tetragonal osmium(IV) oxide (OsO2) [P42/mnm, no. 136] / PW91 / V/N 11 Å³/atom; vs experiment: volume = 10.75 Å³/atom (diffraction)
tetragonal ordered Sc0.5Al0.5N [P-4m2, no. 115] / MS2 / V/N 12 Å³/atom
orthorhombic CaCuPt4 [Cmmm, no. 65] / PET-OMAD-S (machine-learned potential) / V/N 17 Å³/atom
face-centered cubic copper / PBE / V/N 12 Å³/atom; vs experiment: volume = 11.81 Å³/atom (diffraction)
cubic TiMoRe2 [Fm-3m, no. 225] / PET-OMat-S (machine-learned potential) / V/N 15 Å³/atom
monoclinic IrCoGeSi [P21, no. 4] / PBE / V/N 13 Å³/atom
monoclinic ordered Hf0.5Ti0.5MoSi2 [C2/m, no. 12] / PBEsol / V/N 15 Å³/atom
cubic ordered Al0.75Ga0.25N [P-43m, no. 215] / PBE / V/N 11 Å³/atom
rosiaite-type calcium metaantimonate / MACE-MPA-0+D3(BJ) (machine-learned potential) / V/N 14 Å³/atom; vs experiment: volume = 13.27 Å³/atom (294 K, diffraction)
rhombohedral AuInSeTe [R3m, no. 160] / PET-OMat-S (machine-learned potential) / V/N 32 Å³/atom
cubic ordered K0.25Na0.75H [Pm-3m, no. 221] / PET-OMAD-S (machine-learned potential) / V/N 16 Å³/atom
SnSi2Ge [Fmm2] / GFN1-xTB (tight binding) / V/N 26 Å³/atom
cubic Rb2AgSbCl6 [Fm-3m, no. 225] / LDA / V/N 28 Å³/atom
cubic BeCoNiGe [F-43m, no. 216] / PBEsol / V/N 10 Å³/atom
trigonal ordered In2Sc0.5Al0.5YN4 [P3m1, no. 156] / PET-OMat-S (machine-learned potential) / V/N 16 Å³/atom
hexagonal NiPt [P-6m2, no. 187] / PET-OMat-S (machine-learned potential) / V/N 14 Å³/atom
TlCl [Fm-3m] / PBE / V/N 35 Å³/atom; vs experiment: TlCl (Pm-3m): volume = 29.68 Å³/atom (diffraction)
SiO2 [I41/amd] / SevenNet-l3i5 (machine-learned potential) / V/N 9 Å³/atom; vs experiment: SiO2 (P3221): volume = 12.58 Å³/atom (298 K, diffraction)
trigonal magnesium silicon arsenide (MgSiAs2) [P3m1, no. 156] / PET-OMat-S (machine-learned potential) / V/N 25 Å³/atom
tetragonal SnSi2Ge3 [I-4m2, no. 119] / PBE / V/N 25 Å³/atom
tetragonal Cs2PbSnBr4Cl2 [I4/mmm, no. 139] / r2SCAN / V/N 39 Å³/atom
MgSiO3 [R3c] / rigid-ion Morse (force field) / V/N 9 Å³/atom; vs experiment: MgSiO3 (Pbca): volume = 10.40 Å³/atom (diffraction)
cubic Ag3Pb [Fm-3m, no. 225] / LDA / V/N 19 Å³/atom
TaNbO3 [Cm] / LDA / V/N 11 Å³/atom